When Pb3P2Se6 (space group P-3, no. 147) ([1-100] axis strained uniaxially by -1%) is calculated with SCAN0, the computed minimum vertical band gap is 2.686 eV.
We ran HSE06 on ZnSnBr6 (space group R-3) and found that its computed minimum vertical band gap is 1.825 eV.
When AlCuTe2 (space group I-42d, no. 122) (biaxially strained by -1.5% in the (001) plane) is calculated with HSE06, the computed minimum vertical band gap is 2.269 eV, the orientationally averaged effective hole mass (harmonic average) is 0.284 mₑ, the E_strained − E_unstrained is 2.663 meV per atom and the mean biaxial stress (tension positive) is -1.069 GPa. In the lab, unstrained AlCuTe2 (I-42d) shows a band gap of 2.06 eV.
We ran DD-RSH-CAM on TiO2-II and found that its computed minimum vertical band gap is 4.942 eV. Experimentally, TiO2 (anatase, I41/amd) has a smallest direct gap of 3.5 eV.
When C12H24N2S2 (space group P-1, no. 2) (pressure: 3 GPa) is calculated with HISS, the computed minimum vertical band gap is 3.298 eV and the orientationally averaged effective hole mass (harmonic average) is 3.278 mₑ.
We ran LDA on C14H16N2Te6 (space group P-1, no. 2) (pressure: 4 GPa) and found that its computed minimum vertical band gap is 0.509 eV.
We ran HSE06 on CaCO3 (space group R32) and found that its computed minimum vertical band gap is 7.359 eV.
We ran r2SCAN on PbInIO6 (space group P312, no. 149) and found that its computed minimum vertical band gap is 2.589 eV.
When Pb5GeO8 (space group P-1, no. 2) (biaxially strained by +2% in the (001) plane) is calculated with OFR2, the computed minimum vertical band gap is 2.289 eV.
We ran DD-r2SCANH on rutile SnO2 and found that its computed minimum vertical band gap is 3.857 eV. Experiment gives it a band gap of 3.7 eV (rutile, 0 K).
When InZnPO (space group Pmc2_1, no. 26) ([100] axis strained uniaxially by -0.75%) is calculated with HSE06 (remark: doubtful), the computed minimum vertical band gap is 0.432 eV.
When C5FeO5 (space group C2/c, no. 15) is calculated with r2SCAN+rVV10, the computed minimum vertical band gap is 3.874 eV.
We ran PBEsol on AuCuCs2Cl2Br4 (space group I4/mmm, no. 139) ([100] axis strained uniaxially by -2%) and found that its computed minimum vertical band gap is 0.511 eV.
When Mg7S3Te4 (space group R3m) is calculated with PBEsol, the computed minimum vertical band gap is 1.349 eV.
When PSnF7 (space group P-1) is calculated with HSE06, the computed minimum vertical band gap is 6.348 eV.
When In2Sc3YN6 (space group Amm2, no. 38) (biaxially strained by -2.4% in the (001) plane) is calculated with r2SCAN, the computed minimum vertical band gap is 1.245 eV.